First-principles data

Task: estimate the PBE0 result for BaO₈V₃ (No. 11) (remark: doubtful).
Answer: calculated widest DOS gap near the Fermi level E_F 3.578 eV

Experimentally, undoped Sb2SeTe2 (R-3m) has a band gap of 0.34 eV (296 K, optical transmission).
Q: What does HSE give for P substituting for Sb in tetradymite-type Sb2SeTe2 (R-3m) (1 in 14)?
A: The calculated widest DOS gap near the Fermi level E_F is 0.534 eV and the calculated E_LUMO − E_HOMO is 0.534 eV.

Q: What does HSE give for a neutral F-site vacancy in Cs₂F₄O₂Te (No. 12) (36-atom cell)?
A: The calculated widest DOS gap near the Fermi level E_F is 2.465 eV, the calculated E_LUMO − E_HOMO is 2.465 eV, the net spin magnetisation per cell is 1 Bohr magnetons and the largest local spin magnetic moment μ_spin is 0.310 Bohr magnetons.

Experiment gives Bi2MnTe4 (R-3m) a band gap of 0.17 eV (single crystal, 30 K, infrared interband onset) and an ordered moment of 4.04 μB (for Mn, 10 K, neutron powder diffraction).
Q: What does HISS give for Bi₂MnTe₄ (No. 2) (remark: not the ground state)?
A: The calculated widest DOS gap near the Fermi level E_F is 1.310 eV, the calculated E_LUMO − E_HOMO is 1.310 eV and the largest local spin magnetic moment μ_spin is 4.698 Bohr magnetons.

Q: What does GGA-PBEsol give for substitutional Pd on the Li site (site 3 of 4) in Cl₅CuLi₄ (No. 160) (1 in 16)?
A: The calculated widest DOS gap near the Fermi level E_F is 1.659 eV and the calculated E_LUMO − E_HOMO is 0.142 eV.

Task: estimate the HSE result for an ultrathin sheet of Cl₂PRh.
Answer: calculated widest DOS gap near the Fermi level E_F 3.202 eV and calculated E_LUMO − E_HOMO 3.202 eV

Task: estimate the MS-B86bl result for In substituting for Ga (next to 3 N and 1 P) in Ga3N2P (R3) (1 in 24).
Answer: calculated widest DOS gap near the Fermi level E_F 0.291 eV and calculated E_LUMO − E_HOMO 0.291 eV

Q: What does mBEEF give for substitutional S on the O site in Cu₂GeO₄ (No. 15) (1 in 16)?
A: The calculated widest DOS gap near the Fermi level E_F is 0.638 eV and the calculated E_LUMO − E_HOMO is 0.638 eV.

Q: What does HSE give for substitutional Ni on the Ge site in orthorhombic CaGeO₃ perovskite (1 in 8)?
A: The calculated widest DOS gap near the Fermi level E_F is 2.702 eV and the calculated E_LUMO − E_HOMO is 2.702 eV.

Task: estimate the HSE result for Re substituting for V in CaV2O6 (C2/m) (25% Re).
Answer: calculated widest DOS gap near the Fermi level E_F 1.908 eV, net spin magnetisation per cell 2 Bohr magnetons and largest local spin magnetic moment μ_spin 0.510 Bohr magnetons

In the lab, undoped Cu2CdGeSe4 (α, stannite type, I-42m) shows a band gap of 1.29 eV.
Task: estimate the HSE result for Ta substituting for Cu in stannite Cu2CdGeSe4 (I-42m) (1 in 8).
Answer: calculated widest DOS gap near the Fermi level E_F 0.324 eV and calculated E_LUMO − E_HOMO 0.000 eV

Q: What does N12 give for a neutral S antisite on the Se site (site 3 of 3) in MgS₅Se₃Zn₇ (No. 156) (48-atom cell)?
A: The calculated widest DOS gap near the Fermi level E_F is 1.792 eV and the calculated E_LUMO − E_HOMO is 1.792 eV.

Q: What does HSE give for In5Ga2AsSb6 (Cm)?
A: The calculated widest DOS gap near the Fermi level E_F is 0.245 eV and the calculated E_LUMO − E_HOMO is 0.245 eV.

In the lab, PbSe0.5Te0.5 (alloy, Fm-3m) shows a band gap of 0.3 eV (300 K, optical gap).
Task: estimate the HSE result for Pb₂SeTe (No. 6).
Answer: calculated widest DOS gap near the Fermi level E_F 0.896 eV and calculated E_LUMO − E_HOMO 0.896 eV

Task: estimate the GW (G0W0@r2SCAN) result for normal spinel Al₂MgO₄.
Answer: calculated widest DOS gap near the Fermi level E_F 8.138 eV and calculated E_LUMO − E_HOMO 8.138 eV

Experiment gives undoped O4SnSr2 (Cmce) an optical gap of 4.6 eV (roughly, at an unstated temperature, by optical absorption).
Task: estimate the HSE result for substitutional Na on the Sr site in O₄SnSr₂ (No. 138) (1 in 8).
Answer: calculated widest DOS gap near the Fermi level E_F 3.215 eV, calculated E_LUMO − E_HOMO 0.791 eV, net spin magnetisation per cell 1 Bohr magnetons and largest local spin magnetic moment μ_spin 0.464 Bohr magnetons

Task: estimate the HSE12 result for SnPt2S2Se4 (P3m1).
Answer: calculated widest DOS gap near the Fermi level E_F 0.395 eV and calculated E_LUMO − E_HOMO 0.395 eV

Task: estimate the HSE result for substitutional Ge on the As site (site 4 of 6) in As₆Ga₈PSb (No. 8) (16.7% Ge).
Answer: calculated widest DOS gap near the Fermi level E_F 0.217 eV and calculated E_LUMO − E_HOMO 0.000 eV

Q: What does ωB97X give for Bi₂O₂Te (No. 139)?
A: The calculated widest DOS gap near the Fermi level E_F is 4.235 eV and the calculated E_LUMO − E_HOMO is 4.235 eV.

Q: What does HSE12s give for half-Heusler RhSbZr?
A: The calculated widest DOS gap near the Fermi level E_F is 1.408 eV and the calculated E_LUMO − E_HOMO is 1.408 eV.

Q: What does HSE give for a neutral O-site vacancy (site 1 of 2) in Na₅O₆Pu (No. 12) (36-atom cell) (remark: doubtful)?
A: The calculated widest DOS gap near the Fermi level E_F is 1.330 eV.

Task: estimate the HSE12 result for substitutional Ta on the Po site in BrPoSb (No. 156) (1 in 9) (remark: doubtful).
Answer: calculated widest DOS gap near the Fermi level E_F 1.509 eV and calculated E_LUMO − E_HOMO 1.509 eV

Q: What does GGA-PBEsol give for AgAlO₄Si (No. 82)?
A: The calculated widest DOS gap near the Fermi level E_F is 2.071 eV and the calculated E_LUMO − E_HOMO is 2.071 eV.

In experiments on undoped Mg3N2 (Ia-3), the band gap is 2.8 eV.
Task: estimate the GGA-PBEsol result for substitutional Ge on the N site (site 2 of 2) in α-Mg₃N₂ (1 in 16).
Answer: calculated widest DOS gap near the Fermi level E_F 0.609 eV and calculated E_LUMO − E_HOMO 0.061 eV

Task: estimate the r2SCAN+D3(BJ) result for a neutral Sn antisite on the Ge site in Cd₄GeO₈Sn (No. 216) (56-atom cell).
Answer: calculated widest DOS gap near the Fermi level E_F 1.058 eV and calculated E_LUMO − E_HOMO 1.058 eV

Q: What does PBE0-1/3 give for a neutral O-site vacancy (next to 1 Mg and 3 Sn) in Mg₃O₆Sn₂Zn (No. 6) (24-atom cell)?
A: The calculated widest DOS gap near the Fermi level E_F is 1.926 eV and the calculated E_LUMO − E_HOMO is 1.926 eV.

Task: estimate the HSE result for a neutral Se-site vacancy (next to 4 Cd) in Cd₄S₃Se₂Zn (No. 8) (30-atom cell).
Answer: calculated widest DOS gap near the Fermi level E_F 2.261 eV and calculated E_LUMO − E_HOMO 2.261 eV

Q: What does GGA-PBEsol give for CKO₅Pu (No. 194)?
A: The calculated widest DOS gap near the Fermi level E_F is 0.693 eV and the calculated E_LUMO − E_HOMO is 0.693 eV.

Task: estimate the GGA-PBEsol result for substitutional H on the O site (3-fold site) in AlGeLaO₅ (No. 15) (1 in 20).
Answer: calculated widest DOS gap near the Fermi level E_F 3.654 eV and calculated E_LUMO − E_HOMO 0.000 eV

As measured, undoped SZn (4H, P63mc) has a band gap of 3.85 eV.
Q: What does r2SCAN+rVV10 give for substitutional Sc on the Zn site (site 2 of 2) in 4H-SZn (1 in 16) (remark: doubtful: the moment doesn't fit the electron count, so bands are partly filled on this k-mesh)?
A: The calculated widest DOS gap near the Fermi level E_F is 2.745 eV and the calculated E_LUMO − E_HOMO is 0.000 eV.

Task: estimate the HSE result for substitutional S on the O site (site 3 of 4) in gamma-O₇Si₂Y₂ (2.38% S).
Answer: calculated widest DOS gap near the Fermi level E_F 6.037 eV and calculated E_LUMO − E_HOMO 6.037 eV

Experiment gives undoped Cu3PSe4 (Pmn21) a band gap of 1.35 eV (optical band gap).
Q: What does evGW0@r2SCAN give for substitutional Nb on the Cu site (site 1 of 2) in Cu₃PSe₄ (No. 31) (1 in 12)?
A: The calculated widest DOS gap near the Fermi level E_F is 0.280 eV and the calculated E_LUMO − E_HOMO is 0.280 eV.